Calculated properties

Pb8S6SeTe (R-3m) / PET-OMAD-S (machine-learned potential) / c44: 44.53 GPa / Voigt-Reuss-Hill Poisson ratio ν_VRH: 0.288 / longitudinal acoustic velocity (polycrystalline average): 3.273 km s⁻¹ / transverse sound velocity vt of the polycrystalline aggregate: 1.786 km s⁻¹ / elastic Debye temperature θD: 197.9 K
tetragonal NbAs (I4_1md) / RPBE / c44: 82.31 GPa / Voigt-Reuss-Hill Poisson ratio ν_VRH: 0.269 / longitudinal acoustic velocity (polycrystalline average): 5.884 km s⁻¹ / transverse sound velocity vt of the polycrystalline aggregate: 3.310 km s⁻¹ / elastic Debye temperature θD: 417.3 K; vs observed: Debye temperature 450 K (Weyl semimetal phase, single crystal, calorimetric, thermal relaxation calorimetry)
HfWSi (P3m1) / PET-OMat-S (machine-learned potential) / c44: 91.70 GPa / Voigt-Reuss-Hill Poisson ratio ν_VRH: 0.352 / longitudinal acoustic velocity (polycrystalline average): 4.254 km s⁻¹ / transverse sound velocity vt of the polycrystalline aggregate: 2.032 km s⁻¹ / elastic Debye temperature θD: 259.7 K
O3-NaCoO2 / MACE-MPA-0+D3(BJ) (machine-learned potential) / c44: 60.40 GPa
tetragonal InGaN2 (P-4m2) / PET-MAD-S 1.6 (machine-learned potential) / c44: 111.6 GPa / Voigt-Reuss-Hill Poisson ratio ν_VRH: 0.292 / estimated Vickers hardness (empirical correlation): 11.71 GPa / longitudinal acoustic velocity (polycrystalline average): 6.324 km s⁻¹ / transverse sound velocity vt of the polycrystalline aggregate: 3.427 km s⁻¹ / elastic Debye temperature θD: 479.8 K
trigonal Hg2SSe (P3m1) / PET-MAD-S 1.6 (machine-learned potential) / c44: 11.37 GPa
rhombohedral ZnSnO3 (R32) / MACE-MPA-0 (machine-learned potential) / c44: 46.33 GPa / Voigt-Reuss-Hill Poisson ratio ν_VRH: 0.357 / longitudinal acoustic velocity (polycrystalline average): 5.861 km s⁻¹ / transverse sound velocity vt of the polycrystalline aggregate: 2.767 km s⁻¹ / elastic Debye temperature θD: 406.6 K
body-centered cubic Na / PBEsol+SOC / c44: 6.33 GPa / Voigt-Reuss-Hill Poisson ratio ν_VRH: 0.344; vs observed: C44 4.2 GPa (bcc), Poisson's ratio 0.342 (bcc)
rhombohedral W3Zr2N5 (R-3m) / MACE-MPA-0 (machine-learned potential) / c44: 75.23 GPa / Voigt-Reuss-Hill Poisson ratio ν_VRH: 0.397 / longitudinal acoustic velocity (polycrystalline average): 4.951 km s⁻¹ / transverse sound velocity vt of the polycrystalline aggregate: 2.050 km s⁻¹ / elastic Debye temperature θD: 308.9 K
α-cristobalite SiO2 (P4_12_12) / PBEsol / c44: 70.58 GPa; vs observed: C44 67.2 GPa (Brillouin scattering)
rhombohedral BaPbF2Br2 (R-3m) / SevenNet-0 (machine-learned potential) / c44: 5.36 GPa
Al2PAs (R3m) / GFN1-xTB (tight binding) / c44: 27.87 GPa / Voigt-Reuss-Hill Poisson ratio ν_VRH: 0.294 / estimated Vickers hardness (empirical correlation): 4.938 GPa / longitudinal acoustic velocity (polycrystalline average): 6.022 km s⁻¹ / transverse sound velocity vt of the polycrystalline aggregate: 3.255 km s⁻¹ / elastic Debye temperature θD: 388.9 K